Computed values

Al6Rh3Co2Ru (space group Pmm2) by HSE06 → calculated E_gap 0.00 eV
ZrTiFe2 (space group P4/mmm), (110) surface, 8.5 Å film by HSE12s → calculated E_gap 0.00 eV
ordered Hg0.4Zn0.6Se0.6Te0.4(11-20) surface (space group R3m), 4.2 Å thick film by HSE12 → calculated E_gap 2.86 eV
TiCuTlTe3(0 1 0) surface (space group P21/m), 7.8 Å thick film by HSE06 → calculated E_gap 1.33 eV
Mn3Sb, (111) slab, with a thickness of about 9 Å by HSE06 → calculated E_gap 0.00 eV
platinum(II) sulfate (PtSO4) (space group Cmcm) by mBEEF → calculated E_gap 0.33 eV
Ta2CN(1 1 0) surface (space group Cmc21), 8.2 Å thick film by HSE06 → calculated E_gap 0.00 eV
InKO2(11-20) surface (space group P63/mmc), 8.3 Å thick film by HISS → calculated E_gap 3.83 eV
inverse Heusler CoFe2Si(1 1 0) surface, 7.8 Å thick film by HSE06 → calculated E_gap 0.00 eV
BaNa2SiSe4(1 0 0) surface (space group I-42m), 11.1 Å thick film by HSE12s → calculated E_gap 3.09 eV
Al2ZnCu2(1 0 0) surface (space group Pmmn), 8.1 Å thick film by HSE06 → calculated E_gap 0.00 eV
V2TiSe6 (space group C2/m), atomically thin sheet, 2 monolayers by HSE06+D3(BJ) → calculated E_gap 0.00 eV
InPtSr(0 1 0) surface (space group Pnma), 4.5 Å thick film by r2SCAN → calculated E_gap 0.00 eV
IrVNbTi, (110) slab, with a thickness of about 13 Å by HSE06 → calculated E_gap 0.00 eV
InRh3(1 0 0) surface (space group Pmmn), 9.0 Å thick film by HSE06 → calculated E_gap 0.00 eV
RhTa6Zr2 (space group Immm) by HSE06 → calculated E_gap 0.00 eV
NaCl-type tin(II) selenide(1 1 0) surface, 14.7 Å thick film by LDA → calculated E_gap 0.00 eV [measured: bulk SnSe (Pnma): band gap = 0.88 eV (polycrystal, 95% dense, UV-Vis-NIR reflectance)]
In4CuPd (space group I422) by HSE06 → calculated E_gap 0.00 eV
IrPdCo2Si2 (space group P4mm) by r²SCAN+rVV10 → calculated E_gap 0.00 eV
ordered Hg0.25Zn0.75S (space group P3m1) by HISS → calculated E_gap 2.33 eV
IrHf2Si2 (space group Immm) by HSE06 → calculated E_gap 0.00 eV
Y4CTe2 (space group C2/m) by HSE06 → calculated E_gap 0.00 eV
RbMgAuTe2 (space group Cmme) by mBJ → calculated E_gap 2.84 eV
zirconium(IV) sulfide (ZrS2) (space group R-3m), atomically thin sheet, 3 monolayers by r²SCAN+D3(BJ) → calculated E_gap 1.33 eV [measured: bulk ZrS2 (C6, P-3m1): band gap = 1.68 eV (indirect)]